Within PBEsol, sodium cadmium chloride (Na2CdCl4) (C2/m, No. 12) is found to have a formation energy of -1.49 eV per atom.

Ca4As2HBr (R-3m, No. 166) was studied in LDA, where its formation energy equals -1.32 eV per atom.

the W-Rh-Ni compound WRhNi2 (P4/mmm, No. 123) was studied in HSE06, where its formation energy equals 0.07 eV per atom.

IrPb2 (Fm-3m) was studied in PET-MAD-S 1.6 (machine-learned potential), where its formation energy equals 0.05 eV per atom.

Within SG4, silver silicide (Ag5Si2) (P-1, No. 2) (remark: doubtful: it includes the strain energy of another functional's geometry) is found to have a formation energy of 0.11 eV per atom.

tantalum mercury bromide (Ta2HgBr6) (C2/m, No. 12) was studied in vdW-DF-cx (remark: doubtful: it includes the strain energy of another functional's geometry), where its formation energy equals -0.98 eV per atom.

Ag2Ca2STeF2 (P4mm, No. 99) was studied in rev-vdW-DF2, where its formation energy equals -2.04 eV per atom.

yttrium tantalum oxide (YTaO4) (P-4m2, No. 115) was studied in r2SCAN, where its formation energy equals -3.37 eV per atom. As measured, YTaO4 (M' monoclinic, P2/c) has a formation enthalpy of -2067 kJ/mol (powder, 298 K, oxide melt solution calorimetry with literature oxide enthalpies).

indium vanadium nickel selenide (InV4NiSe8) (F-43m, No. 216) was studied in PET-OMat-S (machine-learned potential), where its formation energy equals -0.61 eV per atom.

hafnium zirconium vanadium nitride (Hf2ZrV3N6) (P-62m, No. 189) was studied in TPSS, where its formation energy equals -1.20 eV per atom.

C12H16CdN2Se8 (C2/m) was studied in r2SCAN+D3(BJ), where its formation energy equals 0.06 eV per atom.

FePt3Ni3 (R3m) was studied in r2SCAN (remark: doubtful: it includes the strain energy of another functional's geometry), where its formation energy equals -0.05 eV per atom.

AlNbO4 (Cmcm) was studied in PBEsol (remark: doubtful: two programs disagree under PBEsol), where its formation energy equals -2.75 eV per atom.

the Sr-Pd-Cu-Zn compound SrPdCuZn (R3m, No. 160) was studied in LDA (remark: doubtful: it includes the strain energy of another functional's geometry), where its formation energy equals -0.33 eV per atom.

HSbS2 (C2/m, No. 12) was studied in rev-vdW-DF2, where its formation energy equals -0.28 eV per atom.

Within HSE06, CoCu2In4 (R-3m) (remark: doubtful) is found to have a formation energy of 0.09 eV per atom.

W4Ru2CoCu (Amm2) was studied in r2SCAN, where its formation energy equals 0.19 eV per atom.

Within r2SCAN, Li2ZnGeSe4 (I-42m) is found to have a formation energy of -0.90 eV per atom.

manganese platinum silicide (MnPt7Si2) (I4/mmm, No. 139) was studied in PET-OMat-S (machine-learned potential), where its formation energy equals -0.59 eV per atom.

cesium yttrium cadmium selenide (CsYCdSe3) (Cmcm, No. 63) was studied in r2SCAN, where its formation energy equals -1.62 eV per atom.

Within PET-MAD-S 1.6 (machine-learned potential), Cd6PbS3Te4 (R3m) is found to have a formation energy of -0.59 eV per atom.

Within N12, calcium titanium fluoride (CaTiF5) (C2/c, No. 15) is found to have a formation energy of -3.65 eV per atom.

cesium zinc phosphide (CsZnP) (P-6m2, No. 187) was studied in optB88-vdW, where its formation energy equals -0.60 eV per atom.

Within r2SCAN, hafnium zirconium nitride (HfZrN2) (R-3m, No. 166) is found to have a formation energy of -2.00 eV per atom.